## magnesium cobalt zinc oxide Mg2CoZnO4 in P4mm, no. 99
PBEsol results
remark: not the ground state
total magnetic moment per atom: 0.36 μ_B/atom

## Ga4TeSeS2 in P3m1, no. 156, -0.8% biaxial strain in the (0001) plane
PBE+D3(BJ) results
cell length a: 3.747 angstrom
lattice parameter c: 31.65 angstrom
crystal density: 4.744 g/cm3
mean nearest-neighbour distance: 2.443 angstrom
minimum first-shell coordination distance d_min of S: 2.395 angstrom
longest S bond length in the first coordination shell: 2.395 angstrom

## barium tantalum oxide BaTaO3 in Pm-3m, no. 221
PBEsol results
volume per atom: 13.5 Å3/atom

## potassium lithium niobium oxide KLi4NbO5 in P-1, no. 2, +3% biaxial strain in the (001) plane
PET-OMAD-S+D3(BJ) (machine-learned potential) results
elastic strain energy: 11.56 meV per atom
mean in-plane stress (negative in compression): 5.768 GPa

## sulvanite-type Cu3TaSe4 in P-43m, +2.4% uniaxial strain along [111]
r2SCAN+D3(BJ) results
calculated band gap Eg: 1.74 eV
experiment: unstrained Cu3TaSe4 (P-43m): band gap = 2.36 eV (powder, optical measurement)

## ZnSiN2 in P3m1
r2SCAN results
calculated minimum direct band gap: 0.830 eV

## intermetallic Mn2FeNi3 in Pmmm, no. 47, -3% uniaxial strain along [100]
PBEsol results
volume per atom: 10.4 Å3/atom

## cadmium chloride CdCl2 in R-3m, no. 166, +1.5% uniaxial strain along [1-100]
PET-OMat-S+D3(BJ) (machine-learned potential) results
elastic strain energy: 0.726 meV per atom
axial stress under uniaxial loading (tensile positive): 0.619 GPa